HSE06 run on Zn2MgSe3(100) slab [I-4m2], t_film = 8.1 Å finished: calculated band gap = 3.1 eV
HSE06 run on Pd3Ca2Sb2(100) slab [C2/m], t_film = 9.9 Å finished: calculated band gap = 0.0 eV
HISS run on ZrSnBr6(11-20) slab [R-3], t_film = 13.6 Å (remark: doubtful: the cells may differ in a second way, such as a distortion that only some of them made, so their differences needn't come from the stated change) finished: calculated band gap = 3.7 eV
GW (G0W0 from r²SCAN) run on InP, thin film exposing the (110) face, approx. thickness 10 Å, Sb instead of the outermost P finished: calculated band gap = 1.1 eV
r²SCAN run on Al2Pt3CuRu [I4mm] finished: calculated band gap = 0.0 eV
PBEsol run on La4Y3ScO12 [P-1] finished: calculated band gap = 4.2 eV
MVS run on 1T-NbTe2 [P-3m1], sheet, 4 layers finished: calculated band gap = 0.0 eV; vs experimental value: bulk NbTe2 (C2/m): band gap 0 eV (a metal, no gap)
HSE06 run on Cu2NiSi [Fmmm] finished: calculated band gap = 0.0 eV
PBEsol run on FeNaF3(100) slab [Pnma], t_film = 8.5 Å (remark: doubtful: the gap is so narrow that the bands may be crossed or inverted) finished: calculated band gap = 0.0 eV
HSE06 run on Al2Ga3NP4 [Cm] finished: calculated band gap = 1.7 eV
HSE06 run on ScLaO2 [C2/m] finished: calculated band gap = 0.0 eV
HSE06 run on PtNb2, thin film exposing the (101) face, approximately 12 Å thick finished: calculated band gap = 0.0 eV
LDA run on Ni2Ta3(110) slab [I4/mmm], t_film = 6.7 Å finished: calculated band gap = 0.0 eV
HSE06 run on Fr2BiF6, (10-11) film, about 8 Å thick (on the ordered crystal's own axes), with Br for the outermost F finished: calculated band gap = 0.0 eV
r²SCAN run on CoFe3PtNi3 [Cm] finished: calculated band gap = 0.0 eV
r²SCAN0 run on Ir2SbAsTe2 [P21] finished: calculated band gap = 2.1 eV
OFR2 run on ε-InAu3 finished: calculated band gap = 0.0 eV
r²SCAN run on Ir5Co [P-62m], (10-10) surface, 12.1 Å film (remark: not the ground state) finished: calculated band gap = 0.0 eV
HSE06 run on Rb2Cs2OAt2 [I4/mmm] finished: calculated band gap = 2.0 eV
r²SCAN+SOC run on Au4Nb [I4/mmm] finished: calculated band gap = 0.0 eV
HSE06 run on La4PdAg3 [P4/mmm] finished: calculated band gap = 0.0 eV
HSE06 run on Zn2Ni3La, thin film exposing the (110) face, with a thickness of about 12 Å, orientation given in the ordered crystal's own axes finished: calculated band gap = 0.0 eV
PBEsol+DMFT run on Ir5Cr, thin film exposing the (10-10) face, film thickness ca. 12 Å, Miller–Bravais indices {11-20} in the underlying hexagonal lattice finished: calculated band gap = 0.0 eV
LDA run on SnAs, thin film exposing the (10-10) face, approximately 10 Å thick finished: calculated band gap = 0.0 eV
sX-LDA run on MgIn2Te4 [Ama2] finished: calculated band gap = 0.9 eV
HISS run on BiSc5(010) slab [Cmmm], t_film = 7.0 Å finished: calculated band gap = 0.0 eV
r²SCAN+SOC run on GaIn2La3 [P-3m1] finished: calculated band gap = 0.0 eV
HSE06 run on wurtzite-stannite SnZnCu2S4 finished: calculated band gap = 1.3 eV
r²SCAN run on SnTiPbBaO6 [Pmmm] finished: calculated band gap = 3.0 eV
HISS run on CoU(110) slab [I2_13], t_film = 13.2 Å finished: calculated band gap = 0.0 eV
rVV10 run on Sn2ZrSe6 [R-3] (remark: doubtful: it relaxed to a cell whose proportions differ from the given one's by over 8%) finished: calculated band gap = 0.0 eV
SG4 run on IrB3(11-20) slab [P-6m2], t_film = 5.8 Å finished: calculated band gap = 0.0 eV